DFT results

Compound, Space group, Functional, Remark, Formation energy [eV per atom], experiment
C54 TiSi2, Fddd, SCAN, doubtful: it includes the strain energy of another functional's geometry, -0.52, "formation enthalpy = -170.9 kJ/mol (powder, high-temperature calorimetry)"
L12 Pt3Ag, "Pm-3m, no. 221", r²SCAN, doubtful: it includes the strain energy of another functional's geometry, 0.00, -
Al2InN3, "Cm, no. 8", PBEsol, doubtful: it includes the strain energy of another functional's geometry, -0.90, -
VTiSi2, "Immm, no. 71", RPBE, doubtful: it includes the strain energy of another functional's geometry, -0.37, -
ordered Hg0.25Zn0.75Se, "Cm, no. 8", r²SCAN, -, -0.67, -
ordered ZnS0.5Se0.5, "P3m1, no. 156", PET-OMat-S (machine-learned potential), -, -0.75, -
PbSi2CGe2, "Cm, no. 8", r²SCAN, -, 0.45, -
Zr3C2N, "Immm, no. 71", LAK, doubtful: it includes the strain energy of another functional's geometry, -1.32, -
gallium sesquioxide, "Ia-3, no. 206", SevenNet-l3i5 (machine-learned potential), -, -1.82, Ga2O3 (C2/m): formation enthalpy = -1080 kJ/mol (298 K)
Zn2CdS3, "I-4m2, no. 119", LDA, -, -0.81, -
SnTl2Hf4, "Cmmm, no. 65", PBEsol, -, -0.02, -
ordered Ta0.25Nb0.75N, "Fmm2, no. 42", MACE-MPA-0 (machine-learned potential), -, -1.09, -